Crystal; Space group; Case; measured; Functional; Remark; Highest optical phonon frequency at Γ [cm^-1]
Pb2Si3C3Sn2; R3m, rhombohedral; -; -; MACE-MPA-0 (machine-learned potential); without LO-TO splitting; 751
aluminum phosphate (AlPO4); I-4, tetragonal; biaxial ε∥ = -0.75%, (001) plane; -; MACE-MPA-0 (machine-learned potential); without LO-TO splitting; 1081
InAlPAs; P3m1, trigonal; -; -; PBE; without LO-TO splitting; 370
Ga2B4N3P3; Amm2; -; -; PET-OMAD-S+D3(BJ) (machine-learned potential); without LO-TO splitting; 1350
ordered Si0.5Sn0.5; C2/c, monoclinic; -; -; MACE-MPA-0 (machine-learned potential); without LO-TO splitting; 386
ordered In0.75Ga0.25Sb; Amm2, orthorhombic; -; -; PBE; without LO-TO splitting; 169
CuAu-I Ga0.5Al0.5As; -; -; -; LDA; without LO-TO splitting; 376
HfZrS2Se2; Pm, monoclinic; +2.4% uniaxial deformation along [010], cell otherwise fixed; -; PBE+D3(BJ); without LO-TO splitting; 298
barium monosilicide (BaSi); Cmcm, orthorhombic; at 1.5 GPa; -; PBE; without LO-TO splitting; 340
ordered Cd0.5Zn0.5S; P-4m2, tetragonal; -; -; PBEsol+U; without LO-TO splitting; 305
CLYC (CLYC); -; +2% uniaxial deformation along [110], cell otherwise fixed; -; PBEsol; without LO-TO splitting; 276
Heusler VMn2Al; Fm-3m; -; -; PBEsol; "doubtful; without LO-TO splitting"; 383
OsIrS4; P2/m, monoclinic; -; -; rVV10; without LO-TO splitting; 336
LiCaSn2; F-43m, cubic; -; -; PBEsol; without LO-TO splitting; 237
W2Pt; Fm-3m, cubic; in the unit cell of W2Ni; -; r2SCAN; without LO-TO splitting; 203
Li2LuCl5; I4/m, tetragonal; -; -; SevenNet-l3i5 (machine-learned potential); without LO-TO splitting; 499
stannite CZTSe; -; at 2 GPa; Cu2ZnSnSe4 (I-4) at ambient pressure: highest zone-centre phonon 236 cm⁻¹ (powder, Raman); PBEsol; without LO-TO splitting; 234
ordered NiP0.5As0.5; Amm2, orthorhombic; -; -; PET-OMat-S (machine-learned potential); without LO-TO splitting; 338
ordered TlBr0.5I0.5; P4/mmm, tetragonal; -; -; PET-OMAD-S (machine-learned potential); without LO-TO splitting; 65
MgNi2O3; P-3m1, trigonal; -3% (0001) biaxial strain, out-of-plane dimension fixed; -; PET-OMat-S (machine-learned potential); without LO-TO splitting; 615
WMoS2Se2; P-6m2, hexagonal; +3% (0001) biaxial strain, out-of-plane dimension fixed; -; PET-OMAD-S+D3(BJ) (machine-learned potential); without LO-TO splitting; 431
GeSi4C7; P-6; -; -; PBE+D3(BJ); without LO-TO splitting; 1148
rutile tin dioxide; -; -; highest zone-centre phonon 777 cm⁻¹ (rutile, single crystal, B2g mode); RPBE; without LO-TO splitting; 675
CdPbS2; P3m1, trigonal; -; -; r²SCAN+rVV10; without LO-TO splitting; 289